Simulation summary

compound  space group  expt.  theory  V/N [Å³/atom]
LiPo4Te3  Pm-3m  -  r²SCAN+rVV10  33
orthorhombic Zn3As2  Cmmm  Zn3As2 (Pn-3m): volume 19.61 Å³/atom (diffraction)  r²SCAN  20
Sr2AgZn2V3O12  I41/acd  -  r²SCAN  13
rhombohedral Sc2TiB4N  R-3m  -  GGA-PBEsol  10
tetragonal SrO2  I4/mmm  volume 13.76 Å³/atom (diffraction)  PBE0  14
super-Cmcm InSb  -  InSb (F-43m): volume 33.98 Å³/atom (diffraction)  r²SCAN+rVV10  28
tetragonal Ba5SrTe2O12  I41/a  -  r²SCAN+rVV10  16
cubic Mg3NbNi8Ga3Ge  Pm-3m  -  r²SCAN  13
orthorhombic In5AsP4  Cmc21  -  r²SCAN+rVV10  26
orthorhombic Ca2InN  Cmcm  volume 22.16 Å³/atom (diffraction)  GGA-PBEsol  21
orthorhombic ZnBeS2  Pmn21  -  r²SCAN  17
Zr3Te4Se2  C2/m  -  r²SCAN+D4  30
orthorhombic GeSb2O5  Cmc21  -  PBE0  15
rhombohedral Sr4Ta3VO12  R-3  -  r²SCAN  13
tetragonal ScHf2N3  I4/mmm  -  r²SCAN  11
SrCaNi2H6  Fm-3m  -  r²SCAN  9